monoclinic CuPO2H2 in C2/m / PBE+D3(BJ) / mass per unit volume 3.116 g cm⁻³ / average nearest-neighbor distance 1.573 angstrom / unit cell dimension a 10.19 angstrom / cell length b 5.615 angstrom / length of lattice vector c 5.268 angstrom / lattice parameter β (conventional cell) 114.6 °
rhombohedral Zn4As3 in R-3m / DFT-PBEsol / mass per unit volume 6.587 g cm⁻³ / average nearest-neighbor distance 2.557 angstrom / unit cell dimension a 3.752 angstrom / length of lattice vector c 30.17 angstrom / mean first-shell distance at the Zn site 2.594 angstrom
hexagonal Ca3PBi in P-6m2 / DFT-PBE / mass per unit volume 3.252 g cm⁻³ / average nearest-neighbor distance 2.903 angstrom / unit cell dimension a 4.853 angstrom / length of lattice vector c 9.017 angstrom / mean first-shell distance at the Ca site 2.810 angstrom
monoclinic ordered Sc0.5Al0.5N in C2/m / DFT-PBE / mass per unit volume 4.105 g cm⁻³ / average nearest-neighbor distance 2.107 angstrom / unit cell dimension a 10.12 angstrom / cell length b 3.048 angstrom / length of lattice vector c 5.317 angstrom / lattice parameter β (conventional cell) 99.47 °
monoclinic ZnPb3O4 in Cm / rev-vdW-DF2 / mass per unit volume 8.268 g cm⁻³ / average nearest-neighbor distance 2.245 angstrom / unit cell dimension a 6.644 angstrom / cell length b 3.835 angstrom / length of lattice vector c 23.79 angstrom / lattice parameter β (conventional cell) 95.46 °
orthorhombic NbSi3C2Ge2 in Cmm2 / DFT-r2SCAN / mass per unit volume 4.618 g cm⁻³ / average nearest-neighbor distance 2.044 angstrom / unit cell dimension a 6.217 angstrom / cell length b 7.383 angstrom / length of lattice vector c 5.428 angstrom / average distance from the Nb site to its 4 nearest neighbors 2.356 angstrom
NiCu2Al6 in P-3m1 / DFT-PBEsol / mass per unit volume 4.143 g cm⁻³ / average nearest-neighbor distance 2.440 angstrom / unit cell dimension a 4.026 angstrom / length of lattice vector c 9.926 angstrom / average distance from the Ni site to its 8 nearest neighbors 2.436 angstrom
monoclinic SnO2 (tin dioxide) in C2/c / DFT-PBEsol / mass per unit volume 5.206 g cm⁻³ / average nearest-neighbor distance 1.972 angstrom / unit cell dimension a 9.745 angstrom / cell length b 5.521 angstrom / length of lattice vector c 7.291 angstrom / lattice parameter β (conventional cell) 101.4 ° [expt.: SnO2 (P42/mnm): density 6.95 g/cm³ (298 K)]
NbSi in Cmmm / DFT-PBEsol / mass per unit volume 6.506 g cm⁻³ / average nearest-neighbor distance 2.584 angstrom / unit cell dimension a 3.518 angstrom / cell length b 4.638 angstrom / length of lattice vector c 3.785 angstrom / average distance from the Nb site to its 12 nearest neighbors 2.829 angstrom
InB3N4 in Pmm2 / PBE+D3(BJ) / mass per unit volume 3.701 g cm⁻³ / average nearest-neighbor distance 1.509 angstrom / unit cell dimension a 2.670 angstrom / cell length b 6.516 angstrom / length of lattice vector c 5.241 angstrom / average distance from the In site to its 3 nearest neighbors 1.913 angstrom
LuYOsMg in F-43m, +0.8% uniaxial strain along [110] / DFT-PBEsol / mass per unit volume 9.594 g cm⁻³ / average nearest-neighbor distance 2.982 angstrom / shortest Os nearest-neighbour distance 2.979 angstrom / longest Os–X distance (X = first-shell neighbor) 3.013 angstrom / mean transverse normal strain -0.279 %
cubic TiZrBa2O6 in Fm-3m / DFT-PBE / mass per unit volume 6.030 g cm⁻³ / average nearest-neighbor distance 2.199 angstrom / unit cell dimension a 8.250 angstrom / average distance from the Ba site to its 5 nearest neighbors 2.917 angstrom
double perovskite barium nickel tungstate / DFT-r2SCAN / mass per unit volume 7.728 g cm⁻³ / average nearest-neighbor distance 2.137 angstrom / unit cell dimension a 8.078 angstrom / average distance from the Ba site to its 12 nearest neighbors 2.857 angstrom [expt.: a = 8.066 Å (diffraction)]
cubic Zn2Ta in Fd-3m / DFT-PBE / mass per unit volume 11.55 g cm⁻³ / average nearest-neighbor distance 2.656 angstrom / unit cell dimension a 7.103 angstrom / average distance from the Ta site to its 16 nearest neighbors 2.977 angstrom
orthorhombic Cr3VC4 in Pmmm / DFT-PBE / mass per unit volume 6.125 g cm⁻³ / average nearest-neighbor distance 2.043 angstrom / unit cell dimension a 2.905 angstrom / cell length b 4.110 angstrom / length of lattice vector c 5.790 angstrom / average distance from the C site to its 6 nearest neighbors 2.052 angstrom
hexagonal WSSe in P-6m2 / PBE+D3(BJ) / mass per unit volume 8.781 g cm⁻³ / average nearest-neighbor distance 2.473 angstrom / unit cell dimension a 3.214 angstrom / length of lattice vector c 12.46 angstrom / average distance from the W site to its 6 nearest neighbors 2.473 angstrom
akimotoite (magnesium metasilicate) / DFT-PBEsol / mass per unit volume 3.773 g cm⁻³ / average nearest-neighbor distance 1.818 angstrom / unit cell dimension a 4.748 angstrom / length of lattice vector c 13.58 angstrom / shortest interatomic distance involving Mg 1.996 angstrom [expt.: density 3.8 g/cm³ (ilmenite, 298 K), a = 4.728, c = 13.559 Å (ilmenite type)]
BaFeCO2 in P4/mmm / DFT-PBE / mass per unit volume 6.040 g cm⁻³ / average nearest-neighbor distance 2.145 angstrom / unit cell dimension a 4.170 angstrom / length of lattice vector c 3.749 angstrom / average distance from the Ba site to its 12 nearest neighbors 2.852 angstrom
hexagonal GaSc2N3 in P-6m2 / DFT-PBEsol / mass per unit volume 4.484 g cm⁻³ / average nearest-neighbor distance 2.079 angstrom / unit cell dimension a 3.600 angstrom / length of lattice vector c 13.31 angstrom / average distance from the Sc site to its 4 nearest neighbors 2.109 angstrom
trigonal Ni2EuKAs2 in P-3m1 / DFT-PBEsol / mass per unit volume 5.975 g cm⁻³ / average nearest-neighbor distance 2.622 angstrom / unit cell dimension a 3.986 angstrom / length of lattice vector c 9.259 angstrom / average distance from the Ni site to its 3 nearest neighbors 2.301 angstrom
Ni4Ge3Si3 in P-6m2 / DFT-PBE / mass per unit volume 6.309 g cm⁻³ / average nearest-neighbor distance 2.381 angstrom / unit cell dimension a 3.770 angstrom / length of lattice vector c 11.48 angstrom / average distance from the Ni site to its 8 nearest neighbors 2.423 angstrom
cubic BiAg in Fm-3m / DFT-PBEsol / mass per unit volume 10.58 g cm⁻³ / average nearest-neighbor distance 2.918 angstrom / unit cell dimension a 5.837 angstrom / average distance from the Ag site to its 6 nearest neighbors 2.918 angstrom
trigonal AuK2Cl3 in P-3m1 / DFT-PBEsol / mass per unit volume 4.046 g cm⁻³ / average nearest-neighbor distance 2.924 angstrom / unit cell dimension a 4.285 angstrom / length of lattice vector c 9.848 angstrom / average distance from the K site to its 6 nearest neighbors 3.083 angstrom
monoclinic PdNi3 in C2/m / DFT-PBEsol / mass per unit volume 10.18 g cm⁻³ / average nearest-neighbor distance 2.473 angstrom / unit cell dimension a 8.785 angstrom / cell length b 5.078 angstrom / length of lattice vector c 4.378 angstrom / lattice parameter β (conventional cell) 109.3 °
hexagonal BiInNi3Ag in P-6m2 / DFT-PBE / mass per unit volume 10.17 g cm⁻³ / average nearest-neighbor distance 2.659 angstrom / unit cell dimension a 4.511 angstrom / length of lattice vector c 5.633 angstrom / mean first-shell distance at the Ni site 2.832 angstrom
monoclinic InY5N6 in C2/m / DFT-PBEsol / mass per unit volume 6.342 g cm⁻³ / average nearest-neighbor distance 2.397 angstrom / unit cell dimension a 11.27 angstrom / cell length b 3.421 angstrom / length of lattice vector c 9.674 angstrom / lattice parameter β (conventional cell) 115.4 °
cubic perovskite rubidium nickel fluoride / DFT-PBE / mass per unit volume 4.759 g cm⁻³ / average nearest-neighbor distance 2.233 angstrom / unit cell dimension a 4.125 angstrom / average distance from the Rb site to its 12 nearest neighbors 2.917 angstrom [expt.: a = 4.07 Å (3C perovskite, X-ray diffraction); RbNiF3 (6H, P63/mmc): density 4.74 g/cm³ (powder, X-ray density, X-ray diffraction)]
LiRhPtBi in F-43m / DFT-PBEsol / mass per unit volume 13.05 g cm⁻³ / average nearest-neighbor distance 2.769 angstrom / unit cell dimension a 6.395 angstrom / average distance from the Pt site to its 8 nearest neighbors 2.769 angstrom
tetragonal NbCrN2 in P4/mmm, spins alternating (100) planes / DFT-PBEsol / mass per unit volume 7.449 g cm⁻³ / average nearest-neighbor distance 2.114 angstrom
hexagonal SiC (silicon carbide) in P-6m2 / DFT-PBE / mass per unit volume 3.648 g cm⁻³ / average nearest-neighbor distance 2.094 angstrom / unit cell dimension a 2.860 angstrom / length of lattice vector c 2.576 angstrom / shortest interatomic distance involving Si 2.094 angstrom [expt.: SiC (6H, P63mc): density 3.21 g/cm³ (calculated from cell, X-ray)]
hexagonal Hf2NCl in P-6m2 / DFT-PBE / mass per unit volume 11.40 g cm⁻³ / average nearest-neighbor distance 2.422 angstrom / unit cell dimension a 3.097 angstrom / length of lattice vector c 7.124 angstrom / average distance from the Hf site to its 3 nearest neighbors 2.311 angstrom
Fe2PtPd in P4/mmm / DFT-PBE / mass per unit volume 12.33 g cm⁻³ / average nearest-neighbor distance 2.688 angstrom